Formula, Space group, Case, Method, Remark, Result, experimental value
Li4SrSe2I2, No. 123, "ε_[110] = +2%, uniaxial", PET-OMAD-S (machine-learned potential), -, energy relative to the unstrained structure 1.403 meV per atom; uniaxial stress (tension positive) 0.843 GPa, -
TiVO4, No. 119, biaxially strained by -3% in the (110) plane, DFT-LDA, -, DOS near E_F (about ±0.2 eV) 0.517 states/eV per atom; spin polarization near the Fermi level 85.72 %; maximum local spin moment 0.798 μB, -
WSSe, R3m, -, GW (G0W0 from PBE), -, theoretical minimum direct band gap 2.268 eV, "WSSe (alloy, P63/mmc): optical gap = 1.77 eV (1 layer, micro-photoluminescence peak)"
TiSi3O8, No. 71, -, GGA-PBE, -, formation energy -2.7 eV/atom, -
BiAlO3, No. 160, biaxially strained by +1% in the (0001) plane, GGA-PBEsol, -, directional harmonic mean hole mass ⟨1/m_h*⟩⁻¹ 1.380 m_0; energy relative to the unstrained structure 2.267 meV per atom; mean in-plane stress σ_∥ (positive = tensile) 3.620 GPa, -
Zr3Ta3Pb4, No. 38, -, vdW-DF-cx, doubtful: it includes the strain energy of another functional's geometry, formation energy 0.3 eV/atom, -
Ru (ruthenium metal), -, [0001]–[1-100] shear strain: +2.25%, GGA-PBEsol, -, DOS near E_F (about ±0.2 eV) 0.779 states/eV per atom; average Fermi velocity 6.983 10⁵ m/s; energy relative to the unstrained structure 4.271 meV per atom; stress in shear 4.579 GPa, -
B2 ScAg, No. 221, -, PET-OMat-S (machine-learned potential), -, bulk modulus K 77 GPa, -
Sn3GeO8, No. 25, -, GGA-PBE, -, volume 12 Å³ per atom, -
YLuAl2O6, No. 121, -, GGA-PBEsol, -, volume 10 Å³ per atom, -
FeCoPt2B2, No. 42, -, revTPSS, -, net magnetization 0.6 Bohr magnetons per atom, -
HfTi2C3, No. 12, -, PET-MAD-S 1.6 (machine-learned potential), -, volume 11 Å³ per atom, -
CdHg2ZnS4, No. 8, -, Stillinger-Weber (force field), -, volume 24 Å³ per atom, -
Sr2NiWO6, I4/m, at 10 GPa, GGA-PBE, -, a-axis lattice constant 5.475 angstrom; unit cell dimension c 7.884 angstrom; ρ 7.220 g/cc; average nearest-neighbour interatomic distance 2.055 angstrom; average of the 6 shortest interatomic distances from the Ni site 2.009 angstrom, "Sr2NiWO6 (I4/m) at ambient pressure: a = 5.564, c = 7.902 Å (292 K, powder XRD); Sr2NiWO6 (tetragonal double perovskite, I4/m): density = 6.97 g/cm³ (powder, nanostructure, 292 K, X-ray density, nanocrystalline, 49 nm crystallites, XRD Rietveld refinement)"
SnSi2Ge3, No. 156, +2.4% axial strain along [1-100] at fixed cross-section, GGA-PBEsol, -, average nearest-neighbour interatomic distance 2.467 angstrom; shortest center-to-vertex distance in the Ge coordination polyhedron 2.401 angstrom; d_max from Ge to its first coordination shell 2.580 angstrom, -
2H beta-gallium(II) selenide, -, "(0001) biaxial strain, ε_∥ = +2.4%, ε_⊥ = 0", PBEsol+D3(BJ), doubtful: the gap is so narrow that the bands may be inverted, directional harmonic mean hole mass ⟨1/m_h*⟩⁻¹ 0.108 m_0, "unstrained GaSe (hexagonal, P63/mmc): hole mass = 0.2 m_e (along c)"
PbHgSe2, P-4m2, -, CHGNet 0.3.0 (machine-learned potential), doubtful: it relaxed to a cell whose proportions differ from the given one's by over 8%, volume 34 Å³ per atom, -
In3Ga3AsSb5, No. 8, -, DFT-LDA, doubtful: it includes the strain energy of another functional's geometry, formation energy -0.1 eV/atom, -
CaBe2As2, P-3m1, -2% uniaxial strain along [0001], PET-OMAD-S+D3(BJ) (machine-learned potential), -, energy relative to the unstrained structure 2.992 meV per atom; uniaxial stress (tension positive) -2.830 GPa, -
WCu, Pm-3m, -, GGA-PBEsol, -, formation energy 0.6 eV/atom, -
Hf2S3O, P21, -1.2% biaxial strain in the (001) plane, HSE06@PBE, -, theoretical minimum direct band gap 2.585 eV, -
HfC (hafnium monocarbide), No. 194, -, GGA-PBEsol, doubtful: it includes the strain energy of another functional's geometry, energy per atom referenced to form 1 in space group P63mc -322.6 meV per atom, -
PtMn3O7, No. 11, -, r²SCAN, -, net magnetization 0.8 Bohr magnetons per atom, -
Sr2NdIn, No. 225, -, PET-OMat-S (machine-learned potential), -, volume 38 Å³ per atom, -